- YAg2 in I4/mmm: GGA-PBE formation energy -0.34 eV atom⁻¹; vs measured: formation enthalpy -79.8 kJ/mol (high-temperature direct synthesis calorimetry)
- alpha-dibismuth trimolybdenum dodecaoxide: BEEF-vdW (remark: it relaxed far from the starting structure) formation energy -1.81 eV atom⁻¹
- Tl2Te3 (dithallium tritelluride) in Cc: RPBE (remark: it relaxed far from the starting structure) formation energy -0.20 eV atom⁻¹; vs measured: Tl2Te3 (C2/c): formation enthalpy -90.2 kJ/mol (at 298 K, by electromotive force measurements)
- Ni2B (dinickel boride) in I4/mcm: LDA formation energy -0.36 eV atom⁻¹; vs measured: formation enthalpy -63.8 kJ/mol, or -0.22 eV/atom (tetragonal, 298 K)
- RhSn2 in I4/mcm: B3LYP formation energy -0.29 eV atom⁻¹
- Ca4GdO(BO3)3 in Cm: BEEF-vdW formation energy -3.04 eV atom⁻¹
- calcite-type gallium borate in R-3c: optB88-vdW formation energy -2.32 eV atom⁻¹
- perovskite strontium germanate: vdW-DF2 formation energy -2.32 eV atom⁻¹